1. FeCoNi (#156), under biaxial strain of +0.5% in the (0001) plane: DFT (PBE) magnetic moment per atom 1.6 μ_B/atom [lab value: unstrained Fe0.3333Co0.3333Ni0.3333 (alloy, Fm-3m): saturation moment per atom 1.7 μB (5 K, SQUID magnetometry)]
2. Mg5In (#155): PW91 volume 23 Å3/atom
3. Ca2FeI6 (#225), at the lattice parameters of Sr2FeI6: DFT-LDA avg. NN distance rNN 2.791 Å, Ca-site bond length averaged over the 12 nearest neighbours 3.692 Å
4. Hf4ZrN5 (R-3m): DFT (PBE) electronic DOS in a window of about ±0.2 eV centered on the Fermi energy 0.303 states/eV per atom
5. Ag2W3O9 (#164): PET-OMAD-S (machine-learned potential) (remark: without LO-TO splitting) highest Γ-point phonon frequency 864 cm⁻¹
6. Al3PAsSb (#156): PET-OMat-S (machine-learned potential) (remark: without LO-TO splitting) highest Γ-point phonon frequency 409 cm⁻¹
7. 4H-silicon carbide (#186): DFT-LDA CBM effective mass 0.35 m0 [lab value: electron mass 0.4 m_e (4H, per valley with 3 valleys, used for Richardson constant on (0001))]
8. LaYO3 (lanthanum yttrium oxide) (#156), under biaxial strain of +1.5% in the (10-10) plane: r2SCAN meta-GGA (remark: doubtful) directional harmonic mean hole mass ⟨1/mh*⟩⁻¹ 1.218 m0
9. Li2FeTe2 (P-4m2), spins alternating (110) planes: r2SCAN meta-GGA (remark: doubtful: it includes the strain energy of another functional's geometry) total energy with respect to the ferromagnetically initialised solution -121.4 meV per Fe atom
10. NbPI (#187): PBE+D3(BJ) volume 22 Å3/atom
11. Hg2SeTe (R-3m), at 0.5 GPa: DFT (PBE) length of lattice vector a 4.205 Å, unit-cell edge length c 20.75 Å, density 9.529 g/cm³, avg. NN distance rNN 2.953 Å, minimum distance from Se to its nearest neighbors 2.924 Å, longest Se–X distance (X = first-shell neighbor) 2.924 Å
12. Ge3Si5 (#15): PET-OMAD-S (machine-learned potential) ΔEf 0.0 eV atom⁻¹
13. SrBi2O6 (#162), under uniaxial strain of +3% in the [0001] direction: DFT (PBEsol) ε(0) 12
14. CoNi3Si8 (R-3m), -1% uniaxial strain along [100]: DFT-LDA average lateral strain 0.328 %
15. ZrPtSe4 (#10): rev-vdW-DF2 volume 23 Å3/atom
16. Fe3Pt2Co3 (#115), under biaxial strain of +1% in the (001) plane: DFT (PBE) magnetic moment per atom 1.8 μ_B/atom
17. SrCaMg4Sb4 (#10): HSE06 hybrid DFT theoretical smallest valence-to-conduction band gap at the same k-point 1.414 eV
18. Ca3Mg3Gd2 (#166), under biaxial strain of -1.2% in the (0001) plane: DFT (PBEsol) magnetic moment per atom 2.0 μ_B/atom
19. Ni2AgCuPd2 (#38): MACE-MPA-0 (machine-learned potential) (remark: without LO-TO splitting) highest Γ-point phonon frequency 242 cm⁻¹
20. AlGa3N4 (P3m1), -2.25% uniaxial strain along [11-20]: GFN1-xTB (tight binding) E(ε) − E(0) 2.982 meV per atom, tension-positive uniaxial stress -3.318 GPa
21. PAsO4 (#62), under biaxial strain of -3% in the (100) plane: GLLB-SC directional harmonic mean hole mass ⟨1/mh*⟩⁻¹ 2.583 m0
22. SiSn2GeO8 (#35): TASK directional harmonic mean hole mass ⟨1/mh*⟩⁻¹ 1.435 m0
23. Sr3VSnO7 (#107): PBE+U ΔEf -2.8 eV atom⁻¹
24. WMoO6 (#6), +2.25% shear, axes [100] and [010]: GLLB-SC theoretical bandgap 2.9 eV